Simulation summary

LaB6 (Pm-3m), uniaxial strain ε = -0.75% along [001]; optB88-vdW; V/N: 10 Å³/atom [measured: unstrained LaB6 (Pm-3m): volume = 10.26 Å³/atom (diffraction)]
ordered Zr0.5Ti4.5Ge3 (Amm2), ε_biax = -1.6% in the (010) plane; PET-OMat-S (machine-learned potential); V/N: 16 Å³/atom
PbSiN2 (P3m1), +1% biaxial strain in the (0001) plane; r²SCAN+rVV10; V/N: 15 Å³/atom
Ag3Cu4Al3 (P3m1); EAM (force field); V/N: 15 Å³/atom
delafossite CuTaN2 (R-3m), ε_biax = +2.4% in the (0001) plane; MACE-MPA-0 (machine-learned potential); V/N: 13 Å³/atom [measured: unstrained CuTaN2 (R-3m): volume = 12.38 Å³/atom (293 K, diffraction)]
ordered Cd0.5Hg0.5S0.5Te0.5 (P3m1), uniaxial strain ε = -0.5% along [0001]; Stillinger-Weber (force field); V/N: 29 Å³/atom
Ga6Al2NP7 (Pm), ε_biax = +1.6% in the (100) plane; MACE-MPA-0+D3(BJ) (machine-learned potential); V/N: 19 Å³/atom
P-AuBr, ε_biax = -1.6% in the (001) plane; SevenNet-0+D3(BJ) (machine-learned potential); V/N: 27 Å³/atom [measured: unstrained AuBr (P42/ncm): volume = 28.02 Å³/atom (diffraction)]
IrNi3Si4 (Pm); PET-OMat-S (machine-learned potential); V/N: 13 Å³/atom
GaB4N3As2 (R3m); PET-MAD-S 1.6 (machine-learned potential); V/N: 10 Å³/atom
rutile SnO2; LAK; V/N: 12 Å³/atom [measured: volume = 11.91 Å³/atom (diffraction)]
ZrMoS5 (Pm), pressurized to 4 GPa; PBE; V/N: 21 Å³/atom
LiZnF3 (Cmcm), at 4 GPa; PBE; V/N: 10 Å³/atom
BiNiO3 (R3c), spin polarization neglected; LDA; V/N: 11 Å³/atom
FeRu (P4/mmm), uniaxial strain ε = +0.5% along [100]; PBE+D2 (remark: doubtful); V/N: 12 Å³/atom
ordered Cd0.5Zn0.5O (P3m1); BLYP; V/N: 15 Å³/atom